Computed values

Q: What does M08-HX give for Al1 Bi1 Cd1 Te1 (R3m, rhombohedral)?
A: The theoretical smallest direct gap is 2.553 eV.

Q: What does HSE06 give for Li1 O1 P1 Sr2 (P4/mmm, tetragonal) (using the LiSr2AsO cell parameters)?
A: The theoretical smallest direct gap is 0.790 eV.

Task: estimate the r²SCAN0 result for K3GeSe3 (C2/m) (-3.6% biaxial strain in the (010) plane, other dimensions held).
Answer: theoretical smallest direct gap 3.860 eV

Q: What does HSE06 give for Bi2 O6 Sr1 Zr1 (R-3, rhombohedral)?
A: The theoretical smallest direct gap is 3.915 eV.

As measured, ScCuS2 (P3m1) has a smallest direct gap of 2.3 eV (optical absorption).
Q: What does HSE06 give for ScCuS2 (P3m1)?
A: The theoretical smallest direct gap is 2.756 eV.

Task: estimate the M06 result for ordered Sc0.25In0.25Al0.5N (P2/m, monoclinic) (biaxial ε∥ = +1%, (001) plane).
Answer: theoretical smallest direct gap 3.868 eV

Task: estimate the HSE06 result for In1 Lu1 Se2 (R3m, rhombohedral).
Answer: theoretical smallest direct gap 2.196 eV

Experiment gives unstrained PbO (P4/nmm) a smallest direct gap of 2.84 eV (300 K, optical absorption).
Task: estimate the MS-B86bl result for β-plumbous oxide (ε_biax = +1% in the (100) plane, all other strains zero).
Answer: theoretical smallest direct gap 2.447 eV